DFT results

Q: What does PBE give for NaCl-type SnS?
A: The bulk modulus K is 54 GPa.
Experiment gives SnS (Pnma) a bulk modulus of 36.6 GPa (synchrotron powder XRD under pressure).

Task: estimate the PET-MAD-S 1.6 (machine-learned potential) result for ZrSiC2 (R3m) (remark: doubtful: the cell is unstable against strain in DFT).
Answer: bulk modulus K 157 GPa

Task: estimate the PET-OMAD-S (machine-learned potential) result for orthorhombic Ag3Cu3Sn2 (Pmm2, #25).
Answer: bulk modulus K 102 GPa

Task: estimate the SevenNet-0 (machine-learned potential) result for monoclinic KCrAs2S7 (C2, #5).
Answer: bulk modulus K 15 GPa

Task: estimate the SevenNet-0 (machine-learned potential) result for NaFe4BiO8 (R3m) (remark: not the ground state).
Answer: bulk modulus K 91 GPa

Task: estimate the PBE+D3(BJ) result for InGaSe2 (P63mc).
Answer: bulk modulus K 29 GPa

Q: What does MACE-MPA-0 (machine-learned potential) give for high quartz (SiO2)?
A: The bulk modulus K is 140 GPa.
Measurements on SiO2 (P6222) find a bulk modulus of 54 GPa (high quartz, high-temperature phase).

Q: What does MACE-MPA-0 (machine-learned potential) give for rhombohedral YInO3 (R3c, #161)?
A: The bulk modulus K is 145 GPa.